First-principles data

Crystal & Symmetry & Case & Functional & Computed electronic band gap [eV] & expt. \\
\hline
In3As2Sb & P1, no. 1 & under biaxial strain of +2.25% in the (010) plane, other dimensions fixed & DFT (r2SCAN) & 0.00 & - \\
SrCd2Ge2 & I4/mmm, no. 139 & fixed SrZn2Ge2 cell & PBEsol+D3(BJ) & 0.00 & - \\
Ga2AlBP4 & P3m1, no. 156 & - & DFT (LDA) & 0.64 & - \\
GeSi5 & I-4m2 & - & GW (G0W0@PBE) & 1.02 & - \\
MgCdSSe & Pmm2, no. 25 & [010] axis strained by +1%, remaining dimensions unchanged & HSE06@PBE & 2.51 & - \\
ordered Sn0.5Ge0.5Te & Cm, no. 8 & - & DFT (LDA) & 0.22 & - \\
HfSiO4 & P2, no. 3 & uniaxially strained by -1.5% along [010] & DFT (PBEsol) & 4.65 & unstrained HfSiO4 (amorphous): band gap 6.0 eV \\
wurtzite AlSb & P63mc, no. 186 & - & GW (G0W0@PBE) & 1.47 & AlSb (F-43m): band gap 1.6 eV (300 K) \\
Al3P2As & C222, no. 21 & - & HSE06@PBE & 2.03 & - \\
ordered Ge0.1Si0.9 & Cm, no. 8 & - & GFN1-xTB (tight binding) & 0.50 & - \\
Zn4S2SeTe & Pmm2, no. 25 & (010) biaxial strain, ε = -2% & DFT (PBEsol) & 1.05 & - \\
KZnCO3F & P-6m2, no. 187 & - & DFT (r2SCAN) & 2.08 & - \\
rock-salt ZrC & - & at 10 GPa & DFT (PBEsol) & 0.00 & - \\
BaSnO2 & P4/nmm, no. 129 & - & rev-vdW-DF2 & 1.69 & - \\
GaAlO3 & R3m, no. 160 & - & hybrid DFT (HSE06) & 4.52 & GaAlO3 (alloy, R-3c): band gap 6.45 eV (film, XPS energy-loss onset) \\
CoNiGeSi & Pmmm, no. 47 & at 12 GPa & DFT (LDA) & 0.00 & - \\
In4GaP2As3 & R3m, no. 160 & under biaxial strain of +1% in the (11-20) plane, other dimensions fixed & DFT (r2SCAN) & 0.00 & - \\
MgCdTe2 & I-42d & - & DFT (PBE) & 1.45 & - \\
AlTaO4 & I41md & - & WC & 2.59 & - \\
SrTiO3 & Amm2, no. 38 & (010) biaxial strain, ε = -2% & GW (G0W0@PBEsol) & 3.62 & unstrained SrTiO3 (cubic perovskite, Pm-3m): band gap 3.2 eV \\
TiVGa5 & Pmc21, no. 26 & (010) biaxial strain, ε = +2% & PW91 & 0.00 & - \\
B2PN & - & ultrathin sheet, -0.8% uniaxial strain along the shortest lattice vector & hybrid DFT (HSE06) & 2.65 & - \\
ordered GeS0.5Se0.5 & - & ultrathin sheet, in-plane strain: +2%, biaxial & rev-vdW-DF2 & 1.43 & - \\
3R-MoSSe & - & - & PBE+D3(BJ) & 0.69 & MoSSe (P3m1): optical gap 1.78 eV (film, 1 layer, 0 K, photoluminescence of the neutral exciton) \\